First-principles data

Task: estimate the r²SCAN+rVV10 result for Al₂Ni₂PdCu (space group Amm2, #38).
Answer: cell volume per atom 12.3 Å³ per atom

Q: What does MACE-MPA-0 (machine-learned potential) give for Al₂Ga₃N₄P (space group R3m, #160)?
A: The cell volume per atom is 12.7 Å³ per atom.

Q: What does PET-OMAD-S (machine-learned potential) give for CaKPO₄ (space group P2₁/c, #14)?
A: The cell volume per atom is 16.8 Å³ per atom.

Task: estimate the HSE06 hybrid DFT result for AuLaSe₂ (space group Pc, #7).
Answer: cell volume per atom 32.2 Å³ per atom

Q: What does SevenNet-0+D3(BJ) (machine-learned potential) give for GeAs₂O₇ (space group P6₃/m, #176)?
A: The cell volume per atom is 13.9 Å³ per atom.

Task: estimate the optB88-vdW result for TaHfSe₄ (space group P3̄m1, #164).
Answer: cell volume per atom 24.4 Å³ per atom

Q: What does rev-vdW-DF2 give for Pt₄SnS₃Se₇ (space group P3m1, #156) ((0001) biaxial strain, ε = -1.5%)?
A: The cell volume per atom is 20.8 Å³ per atom.

Task: estimate the PET-OMat-S (machine-learned potential) result for Al₆CoMo₄Fe (space group Amm2, #38).
Answer: cell volume per atom 14.6 Å³ per atom

Task: estimate the optPBE-vdW result for Mn₃ReHf₂ (space group R3̄m, #166).
Answer: cell volume per atom 15.1 Å³ per atom

Q: What does DFT (PBEsol) give for CoN (space group P-6m2)?
A: The cell volume per atom is 7.8 Å³ per atom.

Task: estimate the SCAN+rVV10 result for Pb₂GeSiP₄ (space group I4̄, #82).
Answer: cell volume per atom 22.9 Å³ per atom

Q: What does r2SCAN meta-GGA give for ZnGeP₂ (space group Fdd2, #43)?
A: The cell volume per atom is 19.9 Å³ per atom.
In the lab, ZnGeP2 (I-42d) shows a volume of 20.05 Å³/atom (diffraction).

Task: estimate the DFT (PBEsol) result for MoMn2Al5 (space group I4/mmm).
Answer: cell volume per atom 13.8 Å³ per atom

Task: estimate the DFT (PBEsol) result for ordered Ge₀.₇₅Sn₀.₂₅C (space group Pm, #6).
Answer: cell volume per atom 14.0 Å³ per atom

Task: estimate the B1WC result for PbSrSSe (space group R3m, #160).
Answer: cell volume per atom 27.7 Å³ per atom

Task: estimate the rev-vdW-DF2 result for ordered GeS₀.₂₅Se₀.₇₅ (space group Pm, #6) (uniaxially strained by -2% along [010]).
Answer: cell volume per atom 22.9 Å³ per atom

Task: estimate the r2SCAN meta-GGA result for VSi (space group P213).
Answer: cell volume per atom 13.1 Å³ per atom

Q: What does DFT (PBEsol) give for In₅CuAg₄ (space group P3m1, #156)?
A: The cell volume per atom is 19.6 Å³ per atom.

Q: What does DFT (PBEsol) give for PdMn₃ (space group P4̄m2, #115)?
A: The cell volume per atom is 12.8 Å³ per atom.

Task: estimate the vdW-DF result for ScCuS₂ (space group I4̄2d, #122).
Answer: cell volume per atom 22.5 Å³ per atom
As measured, ScCuS2 (P3m1) has a volume of 18.40 Å³/atom (diffraction).

Task: estimate the r²SCAN+rVV10 result for HfNbVTe6 (space group P3m1).
Answer: cell volume per atom 27.8 Å³ per atom

Task: estimate the r²SCAN+D3(BJ) result for C₄H₂₀Al₄Cl₂P₂O₆ (space group P1̄, #2).
Answer: cell volume per atom 10.8 Å³ per atom

Q: What does r²SCANh give for LiCs₂NF₆ (space group Fm3̄m, #225) (at a pressure of 6 GPa)?
A: The cell volume per atom is 13.4 Å³ per atom.

Task: estimate the PET-OMAD-S (machine-learned potential) result for V3WCN2 (space group Imm2).
Answer: cell volume per atom 9.8 Å³ per atom